r2SCAN gives ScZrRuAu (P4mm, tetragonal) a calculated band gap of 0.00 eV. PBEsol predicts that MgCd3Zn2S6 (P3m1, trigonal) has an ε_s of 9.0. TM gives VPt (P4/mmm, tetragonal) a mean atomic volume of 13.9 Å3/atom. In experiments on it, the volume is 14.08 Å³/atom (diffraction). HSE06 predicts that YZnSn2 (P4/nmm, tetragonal) (+1% equibiaxial strain in (001), other strain components zero) has a near-Fermi-level density of states (DOS, window half-width ≈ 0.2 eV) of 0.361 states/eV per atom, an E_strain of 2.089 meV atom⁻¹ and a mean in-plane stress σ_∥ (positive = tensile) of 1.550 GPa. r2SCAN predicts that BaTiPb2O6 (P4mm, tetragonal) has a ΔH_f of -2.20 eV/atom. r2SCAN predicts that BeSiP2 (I-42d, tetragonal) has a bulk modulus B of 100 GPa. HSEsol predicts that NaLiCdO2 (C2/m, monoclinic) ((001)-plane biaxial strain: +2.25%) has a calculated band gap of 2.40 eV. r2SCAN predicts that Ga3Al2AsSb4 (Imm2, orthorhombic) has a cell parameter a of 4.283 Å, a cell length b of 4.288 Å, a cell parameter along the c axis of 30.23 Å, a density of 4.934 g/cm^3 and a mean distance to the closest neighbouring atom of 2.609 Å. PBEsol gives La2Al3Ge (P-6m2, hexagonal) a near-Fermi-level density of states (DOS, window half-width ≈ 0.2 eV) of 0.462 states/eV per atom, an unscreened plasma energy averaged over polarisation directions of 3.533 eV, a ħω_p,ab of 3.755 eV, an ω_p ∥ c of 3.043 eV, an orientation-averaged ρλ product of 20.45 10⁻¹⁶ Ω m² and a resistivity–mean free path product in the basal plane of 18.43 10⁻¹⁶ Ω m². AM05 gives KNa2Sb (Fm-3m, cubic) a mean atomic volume of 29.1 Å3/atom. PBEsol gives CaS3 (calcium trisulfide) (Aea2, orthorhombic) a ΔH_f of -1.04 eV/atom. LDA gives cubic Cs2NaAlF6 (Fm-3m, cubic) ((001)-plane biaxial strain: +2%) an E_strain of 2.382 meV atom⁻¹ and a mean in-plane stress σ_∥ (positive = tensile) of 1.233 GPa. PBEsol gives CuInSSe (I212121, orthorhombic) a softest optical mode frequency at q = 0 (negative if unstable) of 61.76 cm^-1. r2SCAN gives TiO2 (Pmmn) (remark: doubtful: two programs disagree under PBEsol) a ΔH_f of -3.27 eV/atom. Measurements on TiO2 (orthorhombic) find a formation enthalpy of -912 kJ/mol, or -3.15 eV/atom (293 K). PET-OMat-S (machine-learned potential) predicts that MnIrBr6 (R-3, rhombohedral) has an elastic constant C44 of 17.10 GPa, a max. Γ phonon freq. (computed cell) of 196.9 cm^-1, a polycrystalline Poisson's ratio ν (Hill average) of 0.247, an isotropic aggregate V_P of 2.671 km s⁻¹, a S-wave velocity of the polycrystalline material of 1.548 km s⁻¹ and a Debye temperature derived from elastic moduli of 172.2 K. r2SCAN gives NaCaLuH6 (P-6, hexagonal) ((0001)-plane biaxial strain: -1%) a mean atomic volume of 10.6 Å3/atom. r2SCAN gives Li2CdSn (F-43m, cubic) a softest optical mode frequency at q = 0 (negative if unstable) of 126.5 cm^-1. LDA gives ZnLaAg2 (R-3m, rhombohedral) a ΔH_f of -0.23 eV/atom. WC gives Cu3Au-type VIr3 a near-Fermi-level density of states (DOS, window half-width ≈ 0.2 eV) of 0.572 states/eV per atom and a Fermi velocity averaged over the Fermi surface of 4.653 10⁵ m/s. HSE06+D3 predicts that YClBr2 (C2/m, monoclinic) ((001)-plane biaxial strain: +1.5%) has a calculated band gap of 5.38 eV. HISS gives CuAgIn4Sn4 (Amm2) a mean atomic volume of 24.0 Å3/atom. HSE06+BSE predicts that SrO (F-43m) (on the lattice of BaO) has an E_B of the lowest-lying direct exciton of 0.698 eV, a lowest bright exciton energy of 3.075 eV and a refractive index at 589 nm including excitonic effects of 2.092. Measurements on unstrained SrO (Fm-3m) find a refractive index of 1.87 (average index). PET-OMat-S (machine-learned potential) gives Ba2IrNiO6 (Fm-3m, cubic) ((001)-plane biaxial strain: +2%) a softest optical mode frequency at q = 0 (negative if unstable) of 71.26 cm^-1. PBEsol predicts that CsNaZnO2 (C2/c, monoclinic) has an ε_s of 12.6. r²SCAN+D3(BJ) gives W3MoS3Se5 (P3m1) (+2% biaxial strain in the (0001) plane) an E_strain of 12.30 meV atom⁻¹ and a mean in-plane stress σ_∥ (positive = tensile) of 4.894 GPa. r2SCAN gives YSc2GaN4 (Cmmm, orthorhombic) ((001)-plane biaxial strain: -1.6%) a calculated band gap of 0.79 eV. LDA (VWN) gives SnGeSi6 (Pmm2, orthorhombic) a calculated band gap of 0.18 eV. HSE06 gives YZrCu2Al2 (P-6m2) a calculated band gap of 0.00 eV. MACE-MPA-0 (machine-learned potential) predicts that ZnSc2O (R3m) has a softest optical mode frequency at q = 0 (negative if unstable) of 105.4 cm^-1. r2SCAN gives ScCuGa2 (R-3m, rhombohedral) a near-Fermi-level density of states (DOS, window half-width ≈ 0.2 eV) of 0.367 states/eV per atom, a Fermi velocity averaged over the Fermi surface of 6.680 10⁵ m/s, an unscreened plasma energy averaged over polarisation directions of 5.189 eV, a ħω_p,ab of 5.333 eV, an ω_p ∥ c of 4.888 eV and an orientation-averaged ρλ product of 12.84 10⁻¹⁶ Ω m². rev-vdW-DF2 gives CsRb2KS2 (P-4m2, tetragonal) (uniaxially strained by +3.6% along [100]) a mean atomic volume of 39.2 Å3/atom. SCAN0 gives YScAlN3 (P3m1) (+1.6% uniaxial strain along [1-100], other dimensions held) a calculated direct band gap of 3.672 eV.